Computed values

1. MgTiFe4 (F-43m): PBEsol (remark: doubtful) lowest zone-center optical phonon frequency (negative if imaginary) 198.5 cm-1
2. molybdenum dinitride (P63/mmc), under 7.5 GPa pressure: HSE06 calculated lowest direct bandgap 1.680 eV
3. PtIn4 (Pm-3m): PBEsol formation energy -0.1 eV atom⁻¹
4. Ti2Ag (I4/mmm): HSE06 lowest zone-center optical phonon frequency (negative if imaginary) 127.5 cm-1
5. SnSTe (R-3m): vdW-DF-cx electronic density of states near the Fermi level (within about 0.2 eV) 0.314 states/eV per atom
6. MgPb2S3 (Immm): MACE-MPA-0 (machine-learned potential) lowest zone-center optical phonon frequency (negative if imaginary) -108.7 cm-1
7. LaInTe2 (R3m): PET-MAD-S 1.6 (machine-learned potential) formation energy -1.2 eV atom⁻¹
8. Cd4HgS4Te (Imm2), +2% biaxial strain in the (001) plane: TASK calculated bandgap 1.5 eV
9. GeCu2O4 (Fddd), (110) plane strained biaxially by +2%, remaining dimensions unchanged: HSE06 (remark: without LO-TO splitting) highest optical phonon frequency at Γ 792 cm-1
10. La2AsTe (C2/m): N12 calculated bandgap 0.0 eV
11. ε-indium monoselenide (P-6m2), (0001) plane strained biaxially by +2.4%, remaining dimensions unchanged: HLE17 calculated lowest direct bandgap 0.570 eV; vs experiment: unstrained InSe (P-6m2): band gap 1.31 eV (4 K, near-band-edge photoluminescence peak)
12. ZnIr2Sn2 (P-3m1): MACE-MPA-0 (machine-learned potential) lowest zone-center optical phonon frequency (negative if imaginary) 74.10 cm-1